{"formula": "W3MoS6Se2", "sg": "No. 8", "case": "free-standing 2D crystal, 2L", "xc": "HSE03", "remark": "doubtful", "ionization potential [eV]": 5.81}
{"formula": "In4Te2SeS", "sg": "No. 6", "case": "free-standing 2D crystal, thickness 1 layer", "xc": "revPBE+D3(BJ)", "ionization potential [eV]": 5.57}
{"formula": "polar orthorhombic zirconia", "case": "(010)-oriented surface, d_slab = 15.2 Å", "xc": "DFT-PBEsol", "ionization potential [eV]": 7.08}
{"formula": "GeTiO3", "sg": "No. 148", "case": "free-standing 2D crystal, thickness 1 layer", "xc": "rev-vdW-DF2", "ionization potential [eV]": 5.91}
{"formula": "hexagonal yttrium oxysulfide", "sg": "No. 164", "case": "(11-20)-oriented surface, d_slab = 7.5 Å", "xc": "vdW-DF-cx", "ionization potential [eV]": 4.32}
{"formula": "ordered Ga0.5Al0.5Sb", "sg": "No. 156", "case": "(11-20)-oriented surface, d_slab = 6.5 Å", "xc": "DFT-PBEsol", "ionization potential [eV]": 5.00}
{"formula": "tetragonal silver indium selenide", "case": "(110)-oriented surface, d_slab = 10.7 Å", "xc": "r2SCAN+D3(BJ)-ATM", "ionization potential [eV]": 5.89}
{"formula": "rutile GeO2", "sg": "P42/mnm", "case": "(100) surface, 4.4 Å film", "xc": "DFT-PBEsol", "ionization potential [eV]": 8.60}
{"formula": "Ga2Al3P3As2", "sg": "Imm2", "case": "(100) surface, 4.0 Å film", "xc": "PBE0@PBE", "ionization potential [eV]": 6.52}
{"formula": "ferroelectric lithium tantalate", "sg": "No. 161", "case": "(11-20)-oriented surface, d_slab = 7.7 Å", "xc": "WC", "ionization potential [eV]": 6.87}
{"formula": "LaBiO2I2", "case": "point defect As(Bi) in a sheet, 1 of 4 replaced", "xc": "HSE06@PBE", "remark": "doubtful", "ionization potential [eV]": 7.02}
{"formula": "InAl2AsSb2", "sg": "P3m1", "case": "(11-20) surface, 4.4 Å film", "xc": "DFT-PBE", "ionization potential [eV]": 5.17}
{"formula": "InGaS2", "sg": "R3m", "case": "sheet, 4 layers", "xc": "PBE0@PBE", "remark": "doubtful", "ionization potential [eV]": 6.98}
{"formula": "rhombohedral tungsten disulfide", "case": "free-standing 2D crystal, 2L", "xc": "DFT-r2SCAN", "remark": "doubtful", "ionization potential [eV]": 5.46, "experiment": "WS2 (R3m): ionisation energy 5.74 eV (film, 1 layer)"}
{"formula": "TiAsCl", "sg": "No. 156", "case": "free-standing 2D crystal, 2L", "xc": "rev-vdW-DF2", "remark": "doubtful", "ionization potential [eV]": 5.18}
{"formula": "La2YScO6", "sg": "No. 8", "case": "(010)-oriented surface, d_slab = 7.5 Å", "xc": "optB88-vdW", "ionization potential [eV]": 4.35}
{"formula": "diamond cubic Si", "sg": "Fd-3m", "case": "(001) surface, 9.5 Å film, hydrogen-capped", "xc": "DFT-PBE", "ionization potential [eV]": 5.11}
{"formula": "rutile magnesium fluoride", "case": "(001)-oriented surface, d_slab = 4.5 Å", "xc": "HSE06@PBE", "ionization potential [eV]": 9.36}
{"formula": "Ca2NCl", "sg": "R-3m", "case": "(11-20) surface, 7.2 Å film", "xc": "DFT-PBEsol", "ionization potential [eV]": 2.92}
{"formula": "rutile (titanium dioxide)", "case": "(100)-oriented surface, d_slab = 4.6 Å", "xc": "optB86b-vdW", "ionization potential [eV]": 8.15, "experiment": "TiO2 (P42/mnm): ionisation energy 8 eV ((110) face)"}
{"formula": "1T-HfSe2", "sg": "P-3m1", "case": "sheet, 2 layers", "xc": "DFT-PBE", "ionization potential [eV]": 5.62}
{"formula": "chalcopyrite MgSnAs2", "sg": "I-42d", "case": "(110) surface, 10.8 Å film", "xc": "rSCAN", "ionization potential [eV]": 5.46}
{"formula": "TiGeO4", "sg": "No. 31", "case": "(100)-oriented surface, d_slab = 5.8 Å", "xc": "HSEsol", "ionization potential [eV]": 9.17}
{"formula": "Pb3SSeTe", "sg": "I4mm", "case": "(100) surface, 8.7 Å film", "xc": "DFT-PBEsol", "ionization potential [eV]": 4.65}
{"formula": "GaAl2SbAs2", "sg": "No. 156", "case": "(11-20)-oriented surface, d_slab = 8.4 Å", "xc": "DFT-PBE", "ionization potential [eV]": 5.01}
{"formula": "antifluorite lithium telluride", "case": "(111)-oriented surface, d_slab = 7.4 Å", "xc": "DFT (LDA)", "ionization potential [eV]": 4.94}
{"formula": "GeTe (germanium telluride)", "case": "thin film exposing the (100) face, film thickness ~12 Å", "xc": "revPBE", "ionization potential [eV]": 4.17}
{"formula": "InGaN2", "sg": "Cm", "case": "(010) surface, 6.7 Å film", "xc": "RPBE", "ionization potential [eV]": 5.37}
{"formula": "rock-salt barium sulfide", "case": "(110)-oriented surface, d_slab = 15.7 Å", "xc": "DFT-PBEsol", "ionization potential [eV]": 3.82, "experiment": "BaS (cubic, Fm-3m): ionisation energy 4.9 eV (298 K, photoelectric threshold)"}
{"formula": "ilmenite-type lithium niobate", "case": "(10-11)-oriented surface, d_slab = 8.7 Å", "xc": "DFT-PBE", "ionization potential [eV]": 7.32}
{"formula": "HfSnS4", "sg": "No. 12", "case": "free-standing 2D crystal, thickness 1 layer", "xc": "DFT-PBEsol", "ionization potential [eV]": 6.68}
{"formula": "Cs2BrI", "sg": "P4/mmm", "case": "(110) surface, 6.2 Å film", "xc": "DFT-PBE", "ionization potential [eV]": 5.11}